Computed values

Compound & Symmetry & Method & Remark & Formation energy [eV per atom] & expt. \\
\hline
Sc2InYN4 & P2/m & r2SCAN & - & -1.52 & - \\
tetragonal Ga$_{5}$PdSc & P4/mmm, No. 123 & r2SCAN & - & -0.50 & - \\
Ba5P4 & Cmce & r²SCAN+rVV10 & - & -1.29 & - \\
cubic Cd$_{3}$MnTe$_{4}$ & P$\bar{4}$3m, No. 215 & HSE06 & not the ground state & -0.63 & - \\
Sn4SSe3 & Pmmm & SCAN+rVV10 & doubtful: it includes the strain energy of another functional's geometry & -0.38 & - \\
orthorhombic IrRu$_{3}$ & Pmmm, No. 47 & r²SCAN+SOC & - & 0.03 & - \\
orthorhombic Ca$_{2}$MnO$_{3}$ & Immm, No. 71 & r²SCAN+rVV10 & - & -2.82 & - \\
cubic Ag$_{3}$NaSe$_{4}$Ti & P$\bar{4}$3m, No. 215 & r2SCAN & - & -0.75 & - \\
monoclinic GaIn$_{5}$Se$_{6}$ & Cm, No. 8 & LDA & - & -0.48 & - \\
tetragonal LaPb$_{3}$Pt & I4mm, No. 107 & PBEsol & - & -0.35 & - \\
orthorhombic C$_{2}$SiTi & Pmn2$_{1}$, No. 31 & optB86b-vdW & doubtful: it includes the strain energy of another functional's geometry & -0.15 & - \\
Y3SnSb4 & Pm-3m & HSE06 & doubtful: it includes the strain energy of another functional's geometry & -0.98 & - \\
monoclinic La$_{10}$NP & P2/m, No. 10 & AM05 & doubtful: it includes the strain energy of another functional's geometry & -0.44 & - \\
CuAl3As2Te2 & P-4m2 & r2SCAN & - & -0.51 & - \\
cubic CuIr$_{2}$Pt & Fm$\bar{3}$m, No. 225 & MS0 & - & 0.34 & - \\
CdMg4S2Se3 & R3m & r2SCAN & - & -1.38 & - \\
monoclinic As$_{2}$O$_{2}$Sr$_{2}$Te$_{3}$ & C2/m, No. 12 & r²SCAN+D3(BJ) & doubtful: it includes the strain energy of another functional's geometry & -1.45 & - \\
Ti3MoCN & Imm2 & HSE06 & doubtful: it includes the strain energy of another functional's geometry & -0.89 & - \\
cubic IrTiV$_{2}$ & F$\bar{4}$3m, No. 216 & HSE06 & doubtful: it includes the strain energy of another functional's geometry & -0.58 & - \\
trigonal C$_{5}$Si$_{4}$Ta & P3m1, No. 156 & r2SCAN & - & -0.17 & - \\
tetragonal AuGaZr$_{2}$ & I4/mmm, No. 139 & PBEsol & - & -0.57 & - \\
orthorhombic AlLiO$_{2}$ & Pna2$_{1}$, No. 33 & r2SCAN & - & -2.96 & AlLiO2 (P41212): formation enthalpy = -1190 kJ/mol (298 K, Kubaschewski's thermochemical tables) \\
trigonal InPt$_{2}$Te$_{3}$ & P$\bar{3}$m1, No. 164 & r2SCAN & - & -0.27 & - \\
tetragonal AgAl$_{4}$La$_{2}$Zn$_{3}$ & P$\bar{4}$m2, No. 115 & r2SCAN & - & -0.46 & - \\
rhombohedral O$_{12}$Tl$_{6}$W & R$\bar{3}$, No. 148 & HSE06 & doubtful: it includes the strain energy of another functional's geometry & -0.94 & - \\
RbSnInBr6 & P312 & optPBE-vdW & - & -1.30 & - \\
monoclinic ordered SbGaS$_{2.5}$Se$_{0.5}$ & C2, No. 5 & LDA & - & -0.42 & - \\
trigonal Cd$_{3}$Mg$_{3}$S$_{5}$Te & P3m1, No. 156 & PBEsol & - & -0.95 & - \\
AuSn & Pm-3m & r2SCAN & - & 0.08 & AuSn (P63/mmc): formation enthalpy = -30.5 kJ/mol (at 273 K, by metal solution calorimetry) \\
IrPTe & P213 & LAK & - & -0.52 & - \\
monoclinic InS$_{3}$Sc$_{6}$Tl$_{2}$ & C2/m, No. 12 & r²SCAN+rVV10 & - & -1.36 & - \\
1T-MoTe$_{2}$ & P$\bar{3}$m1, No. 164 & BEEF-vdW & - & -0.07 & MoTe2 (P21/m): formation enthalpy = -84 kJ/mol (powder, 298.15 K, quoted from O'Hare and Hope) \\